DFT results

We ran HSE06+D3 on potassium tricyanomethanide (KC4N3) (R32, No. 155) and found that its magnetic moment is 0.00 μB per atom. When RbTaO3 (Pm-3m) is calculated with r²SCAN, the volume is 13.2 Å3/atom. In experiments on RbTaO3 (C2/m), the volume is 16.53 Å³/atom (diffraction).